Simulation summary

Within DFT (PBEsol), CaZn3O4 (space group #160) (remark: doubtful) is found to have a mean electronic relative permittivity of 4.826 and a long-wavelength refractive index (mean over directions) of 2.197.

Cs4Sn3S3 (space group #42) was studied in SCAN (remark: doubtful: it includes the strain energy of another functional's geometry), where its energy of formation equals -0.7 eV/atom.

Within DFT (PBEsol), Ge2Bi2Te5 (space group #8) (+0.75% uniaxial strain along [100]) is found to have an energy relative to the unstrained cell of 0.259 meV/atom and a uniaxial stress, positive in tension of 0.415 GPa.

Within DFT (PBE), anhydrous calcium sulfate (space group #216) (+0.5% uniaxial strain along [001]) (remark: doubtful: differences from other cells or methods may come from unequal k-meshes, smearings or other settings; without LO-TO splitting) is found to have a top optical phonon of 1071 cm-1. In the lab, unstrained CaSO4 (Cmcm) shows a highest zone-centre phonon of 1160 cm⁻¹ (Raman).

Y2MnSe4 (space group #227) (on the lattice of Y2ZnSe4) was studied in MACE-MPA-0 (machine-learned potential) (remark: without LO-TO splitting), where its top optical phonon equals 235 cm-1.

Within SevenNet-0 (machine-learned potential), In5AlN3As3 (space group #8) is found to have a bulk modulus of 61 GPa.

Na4AgCl5 (space group #71) (-1.5% uniaxial strain along [010]) was studied in PET-OMat-S (machine-learned potential), where its energy relative to the unstrained cell equals 0.670 meV/atom and its uniaxial stress, positive in tension equals -0.648 GPa.

LiCu2 (space group #191) was studied in r2SCAN meta-GGA, where its density equals 6.014 g/cm³, its mean distance to the nearest neighbour equals 2.424 Å, its lattice constant a equals 4.185 Å, its lattice constant c equals 2.440 Å and its mean distance from the Li site to its 12 nearest neighbours equals 2.662 Å.

Within DFT (PBE), Sn3PtS7Se (space group #160) (+1% uniaxial strain along [0001]) (remark: doubtful) is found to have a mean electron mass of 0.51 m_e.

Within HSE06@PBE, AlInGa2As4 (space group #115) (-0.75% uniaxial strain along [110]) is found to have a calculated smallest direct gap of 1.072 eV.

Within HSE06@PBE, Al6P5As (space group #156) is found to have a calculated smallest direct gap of 3.022 eV.

Within DFT (PBEsol), Sn3GeO8 (space group #12) (+3% biaxial strain in the (010) plane) is found to have a hole mass (harmonic mean over directions) of 1.496 m_e, an energy relative to the unstrained cell of 16.96 meV/atom and a mean in-plane stress, positive in tension of 7.780 GPa.

Within DFT (PBE), Cu2HgSnSe4 (space group #82) is found to have a volume of 26 Å³/atom. As measured, Cu2HgSnSe4 (I-42m) has a volume of 24.25 Å³/atom (diffraction).

Ag2CdPb (space group F-43m) was studied in r2SCAN meta-GGA, where its volume equals 22 Å³/atom.

IrNiGeSi (space group #26) was studied in PET-OMAD-S (machine-learned potential), where its volume equals 14 Å³/atom.

Within DFT (PBE), KLuS2 (space group R-3m) (at 2 GPa) is found to have a change in volume of -3.959 %.